Simulation summary

gamma′-AlNi3 | GGA-PBEsol | V/N: 10.9 A^3/atom
trigonal ScInGaN3 (#156), (10-10)-plane biaxial strain: -0.8% | PET-OMAD-S (machine-learned potential) | energy relative to the unstrained structure: 1.569 meV per atom | avg. in-plane stress (+ = tension): -2.878 GPa
tetragonal Cd7Sn (#123) | MACE-MPA-0 (machine-learned potential) | ΔH_f: 0.02 eV atom⁻¹
zinc blende ZnO, [001], [110] shear strain component = +5.4% | LDA | lowest zone-centre optic mode frequency (negative when imaginary): 395.8 cm⁻¹
In3Al2NP4 (R3m) | GFN1-xTB (tight binding) | lowest zone-centre optic mode frequency (negative when imaginary): 36.72 cm⁻¹
trigonal ZrMoN2 (#164), at 2.5 GPa | PBE+SOC (remark: doubtful) | density of electronic states g(E) within roughly 0.2 eV on either side of the Fermi level: 0.312 states/eV per atom
tetragonal LaBiAl2O6 (#121) | GGA-PBEsol | hole effective mass (harmonic mean over directions): 1.209 m0
orthorhombic YFeGa (#62) | GGA-PBE | cell length a: 7.126 Å | unit-cell edge length b: 4.306 Å | unit-cell parameter c: 7.340 Å
Sn5Cu3O8 (P4mm), -2.25% biaxial strain in the (001) plane, other dimensions held | rev-vdW-DF2 | density of electronic states g(E) within roughly 0.4 eV on either side of the Fermi level: 0.248 states/eV per atom | energy relative to the unstrained structure: 12.57 meV per atom | avg. in-plane stress (+ = tension): -5.321 GPa
cubic PbZrO3 (#221), at the lattice parameters of PbTiO3 | HSE | calculated band gap E_g: 3.43 eV
Ge4Si3 (R3m) | HSE | calculated band gap E_g: 1.03 eV
rock salt AlSb | PET-OMat-S (machine-learned potential) | energy relative to zinc blende: 222.7 meV per atom
fluorite HfO2 | LAK | ΔH_f: -3.85 eV atom⁻¹; vs measured: HfO2 (phase not stated): formation enthalpy = -1094 kJ/mol
Sr2InPS6 (Pmm2) | GGA-PBE | calculated band gap E_g: 0.00 eV
zinc-blende BP (F-43m), +0.75% biaxial strain in the (001) plane | GGA-PBE | V/N: 11.9 A^3/atom; vs measured: unstrained BP (F-43m): volume = 11.68 Å³/atom (diffraction)
tetragonal MgZn3O4 (#121), (100)-plane biaxial strain: +3% | r²SCAN | V/N: 11.9 A^3/atom
hexagonal ZrN (#194), (0001)-plane biaxial strain: -1% | LDA | density of electronic states g(E) within roughly 0.2 eV on either side of the Fermi level: 0.282 states/eV per atom
half-Heusler NbCoSb (F-43m), +1.6% biaxial strain in the (001) plane | GGA-PBEsol | calculated band gap E_g: 0.00 eV
trigonal AlSc2N3 (#164) | PBE0 | calculated E_g (direct): 3.796 eV
rhombohedral Li2PNbS6 (#146), uniaxial ε_[1-100] = +2%, ε_⊥ = 0 | optB88-vdW (remark: doubtful) | hole effective mass (harmonic mean over directions): 1.497 m0
rhombohedral Co3FeSi4 (#146) | LDA | magnetic moment per atom: 0.00 μB/atom
orthorhombic LiNbO3 (#38) | MACE-MPA-0 (machine-learned potential) | V/N: 13.1 A^3/atom; vs measured: LiNbO3 (R3c): volume = 10.62 Å³/atom (293 K, diffraction)
trigonal CaH2O2 (#164), +1.5% biaxial strain in (0001), no Poisson relaxation | PBE+D3(BJ) | conduction-band effective mass: 0.49 m0
orthorhombic GaB3N2As2 (#25) | PBE0@PBE | calculated E_g (direct): 2.623 eV